DFT results

Nb4W (I4/m, tetragonal), (001) in-plane biaxial strain of +1.5%, no out-of-plane cell relaxation by PBEsol (remark: without LO-TO splitting) => highest zone-center phonon 213 cm⁻¹
Al4P3Sb (R3m), +2.4% uniaxial strain along [0001] by GFN1-xTB (tight binding) => volume 22.5 Å³ per atom
Na2HgBr4 (Cmmm, orthorhombic) by PBEsol => static dielectric constant 7.6
Cs2Cd2F4BrCl (I4mm, tetragonal) by SevenNet-0 (machine-learned potential) (remark: without LO-TO splitting) => highest zone-center phonon 364 cm⁻¹
Ba6MoWO12 (R-3, rhombohedral) by PBEsol => formation energy -2.67 eV per atom
TiTaWAl (F-43m, cubic) by EAM (force field) => bulk modulus 154 GPa
Ag2HgSnSe2S2 (C2, monoclinic) by r2SCAN+D3(BJ) => volume 25.8 Å³ per atom
bct elemental silicon (I4/mmm, tetragonal) by SevenNet-0 (machine-learned potential) => volume 21.3 Å³ per atom; vs measured: Si (Fd-3m): volume 20.02 Å³/atom (298 K, diffraction)
MgPt6Al (P4/mmm) by HSE06 => lowest optical phonon at the zone centre (negative if imaginary) 75.56 cm⁻¹
Ba2AuAlO4 (P4/mmm, tetragonal) by LDA (remark: doubtful) => hole mass (harmonic mean over directions) 1.281 m_e
FeSi2 (P4/mmm), -0.8% biaxial strain in the (001) plane by PET-OMat-S (machine-learned potential) => lowest optical phonon at the zone centre (negative if imaginary) 214.8 cm⁻¹
CaAuGe (P6_3/mmc, hexagonal), lattice parameters set to CaPtGe values by PBEsol => resistivity times mean free path, ρλ (along c) 8.300 10⁻¹⁶ Ω m²
gallium orthovanadate (Cmcm, orthorhombic) by LDA (remark: doubtful: it includes the strain energy of another functional's geometry) => formation energy -2.46 eV per atom
Sc3Ga (I4/mmm, tetragonal) by r2SCAN => density of states within about 0.2 eV of the Fermi level 0.773 states/eV per atom, mean Fermi velocity 1.899 10⁵ m/s, Drude plasma energy (mean over directions) 2.053 eV, Drude plasma energy (along c) 1.764 eV, resistivity times mean free path, ρλ (mean over directions) 33.16 10⁻¹⁶ Ω m², resistivity times mean free path, ρλ (in the basal plane) 29.29 10⁻¹⁶ Ω m²
SrLa2TiO6 (R-3, rhombohedral) by SevenNet-0 (machine-learned potential) => elastic constant C44 30.73 GPa, Poisson's ratio (Hill average) 0.291, longitudinal speed of sound in a polycrystal 5.119 km/s, transverse speed of sound in a polycrystal 2.780 km/s, elastic Debye temperature 373.2 K
V2Pd (P4/nmm, tetragonal), external pressure of 2 GPa by CHGNet 0.3.0 (machine-learned potential) => volume 14.0 Å³ per atom
MgLa2TiO6 (C2/m, monoclinic) by r2SCAN => formation energy -3.56 eV per atom
LaRhPdAu (Pmmm, orthorhombic) by vdW-DF3-opt1 => formation energy -0.66 eV per atom
Sc3SeP2 (Immm, orthorhombic) by WC => calculated band gap 0.00 eV
HfIn6 (Fm-3m, cubic) by PBEsol => density of states within about 0.2 eV of the Fermi level 0.448 states/eV per atom
Y3RuAl3Sn2 (P-62m, hexagonal) by PBEsol => phonon-limited resistivity at 300 K 65.8 μΩ cm
BiSbSe3 (Pmn2_1, orthorhombic) by HSE06+D3(BJ) => calculated band gap 1.25 eV
SrAgPtSi2 (I-4m2, tetragonal) by r2SCAN => density 7.760 g/cm³, mean distance to the nearest neighbour 2.652 Å, lattice constant a 4.363 Å, lattice constant c 10.04 Å, mean distance from the Pt site to its 4 nearest neighbours 2.536 Å
In2S3 (C2/m) by RS-DDH => calculated smallest direct gap 1.927 eV; vs measured: In2S3 (β, tetragonal, spinel type, I41/amd): smallest direct gap 2.03 eV
NaAgMgSiTe4 (I-4, tetragonal) by HSE06 (remark: without LO-TO splitting) => highest zone-center phonon 360 cm⁻¹
sodium nitrite (Amm2, orthorhombic) by HSE06 => calculated smallest direct gap 3.370 eV; vs measured: NaNO2 (Imm2): optical gap 3.22 eV (77 K, optical absorption onset)
tristrontium diarsenide (P-3m1, trigonal) by r2SCAN (remark: doubtful: it relaxed to a cell whose proportions differ from the given one's by over 8%) => volume 33.6 Å³ per atom
CaPdBi (F-43m, cubic) by AM05 => calculated band gap 0.00 eV
Ga3Al3P4Bi2 (Pmm2) by PET-MAD-S 1.6 (machine-learned potential) => shear modulus (Hill average) 37.71 GPa, Young's modulus (Hill average) 94.73 GPa, Poisson's ratio (Hill average) 0.256, longitudinal speed of sound in a polycrystal 4.861 km/s, transverse speed of sound in a polycrystal 2.784 km/s, elastic Debye temperature 320.8 K
AlPSSe3 (P1, triclinic) by PBEsol => hole mass (harmonic mean over directions) 0.715 m_e, shear modulus (Hill average) 14.21 GPa, Young's modulus (Hill average) 35.06 GPa, Poisson's ratio (Hill average) 0.234, longitudinal speed of sound in a polycrystal 3.334 km/s
RbKCu2Se2 (P-3m1) by optPBE-vdW => bulk modulus 35 GPa
L21 Co2MnGa, +1.6% [110] uniaxial strain by r2SCAN => density of states within about 0.2 eV of the Fermi level 0.697 states/eV per atom, mean Fermi velocity 2.283 10⁵ m/s, spin polarisation near the Fermi level 11.62 %, largest spin moment on one atom 3.026 μB, energy relative to the unstrained cell 2.550 meV/atom, uniaxial stress, positive in tension 4.180 GPa; vs measured: unstrained Co2MnGa (L21, Fm-3m): ordered moment 3 μB (for Mn)